PET-OMAD-S (machine-learned potential) predicts that Sr2Mg2SiGe (P4mm) has a cell volume per atom of 25 Å^3/atom.
AM05 predicts that A15 Nb$_3$Rh (biaxially strained by +0.75% in the (001) plane) has a cell volume per atom of 17 Å^3/atom. Measurements on unstrained Nb3Rh (Pm-3n) find a volume of 16.73 Å³/atom (diffraction).
r²SCAN predicts that AgAl$_6$ (C2/m) has a cell volume per atom of 16 Å^3/atom.
GGA-PBEsol predicts that STi$_2$ (P6$_3$/mmc) has a cell volume per atom of 16 Å^3/atom. In the lab, STi2 (Pnnm) shows a volume of 14.72 Å³/atom (diffraction).
DFT-LDA predicts that Ag$_5$Nb (P4/mmm) has a cell volume per atom of 16 Å^3/atom.
r²SCAN gives IrNiSi (P4$_2$/mmc) a cell volume per atom of 14 Å^3/atom.
AM05 gives Rh$_3$Sc (P6$_3$/mmc) a cell volume per atom of 15 Å^3/atom. In the lab, Rh3Sc (Pm-3m) shows a volume of 14.93 Å³/atom (diffraction).
r²SCAN predicts that CGe$_3$ (Imm2) has a cell volume per atom of 17 Å^3/atom.